Calculations on AlBN2 (P-4m2) (-2.4% biaxial strain in the (001) plane) with DFT (LDA) yield an ε⊥ (normal to the (001) plane) of 1.550 %. Calculations on paraelectric lithium niobate with SevenNet-l3i5 (machine-learned potential) (remark: without LO-TO splitting) yield a top zone-centre optical mode of 834 cm^-1. When LiNbO3 (R-3) is measured, the highest zone-centre phonon is 738 cm⁻¹ (powder, Raman scattering). With DFT-PBE, we obtain for C16 Zr₂Ni (uniaxially strained by -1.5% along [100]) a mean density of states in a window of roughly ±0.2 eV centred on EF of 1.080 states/eV per atom, a strain-induced change in total energy of 0.863 meV/atom and a stress along the uniaxial loading direction (positive for tension) of -0.978 GPa. With MACE-MPA-0 (machine-learned potential), we obtain for intermetallic RuCo₂Ni (P4/mmm) a modulus of rigidity (Hill average) of 116.6 GPa, a Hill Young's modulus EH of 298.0 GPa, a c11 of 341.7 GPa, a c12 of 163.9 GPa, a c13 of 167.3 GPa and a c33 of 334.5 GPa.